First-principles data

r2SCAN+U predicts that tetragonal cesium thallium copper fluoride (Cs2TlCuF6) (I4/mmm, #139) has a number of 3d electrons per copper atom in filled states of 9.1, a mean energy of the filled copper 3d states measured from the valence band edge of -3.95 eV, a number of 2p electrons per fluorine atom in filled states of 5.7 and a mean energy of the filled fluorine 2p states measured from the valence band edge of -3.78 eV. r2SCAN meta-GGA predicts that cubic rubidium sodium indium hydride (Rb2NaInH6) (Fm-3m, #225) has a volume per atom of 16 Å^3/atom. r2SCAN+rVV10 gives orthorhombic Sc5Sb4Te (Immm, #71) a rigidity modulus of 44.0 GPa, an elastic modulus of 110 GPa, a lateral contraction ratio ν of 0.25, a crystal density of 5.55 g/cm3, an inverse volume compressibility of 72.1 GPa and a universal anisotropy index A^U of 0.91. r2SCAN meta-GGA predicts that orthorhombic intermetallic ScCo5Ga7 (Imm2, #44) has an EFG Vzz (Sc) of -0.67 ×10²¹ V/m², a η of the EFG at Sc of 0.21, a Sc quadrupolar coupling constant CQ (absolute value) of 3.56 MHz and a highest pure quadrupole resonance frequency of scandium of 0.760 MHz. r2SCAN meta-GGA predicts that tetragonal vanadium arsenide (V5As4) (I4/m, #87) has a ΔHf of -0.6 eV atom⁻¹. r2SCAN meta-GGA gives tetragonal titanium chromium bismuth antimonide (Ti10CrBi4Sb) (I422, #97) a N(EF) including spin-orbit coupling of 0.79 per eV per atom. r2SCAN meta-GGA gives Ca2Zn4Ga3Sn (P-4m2) (remark: metallic, and in good metals electrons carry most of the heat) a B/G of 2.06, a longitudinal sound velocity of 4.28 km s⁻¹, a transverse acoustic velocity of 2.33 km s⁻¹, an average sound speed v_avg of 2.60 km s⁻¹, a ΘD of 286 K and a theoretical minimum κL of 0.68 W m-1 K-1. r2SCAN+rVV10 gives trigonal sodium silver manganese telluride (NaAgMnTe2) (P3m1, #156) a distance between the nearest manganese and tellurium atoms of 2.73 Å, a distance between the nearest silver and tellurium atoms of 2.79 Å and a distance between the nearest sodium and tellurium atoms of 3.14 Å. r2SCAN meta-GGA predicts that NaCl3 (Pm-3n) has an EFG Vzz (Na) of 0.00 ×10²¹ V/m², an EFG Vzz (Cl) of 39.0 ×10²¹ V/m², a η of the EFG at Cl of 0.00, a Cl quadrupolar coupling constant CQ (absolute value) of 77.0 MHz and a highest pure quadrupole resonance frequency of chlorine of 38.5 MHz. r2SCAN+rVV10 predicts that RbNaLiAs (R3m) has an average electron effective mass of 0.15 m0. Experiment gives KCuZrSe3 (Cmcm) a band gap of 0.9 eV (powder, diffuse reflectance). HSE06 hybrid DFT predicts that orthorhombic potassium copper zirconium selenide (KCuZrSe3) (Cmcm, #63) has a theoretical minimum direct energy gap of 1.01 eV and a bandgap calculated with spin–orbit coupling (SOC) of 0.98 eV. r2SCAN meta-GGA predicts that orthorhombic Cm2PN4 (Pnma, #62) has a ΔHf of -1.2 eV atom⁻¹.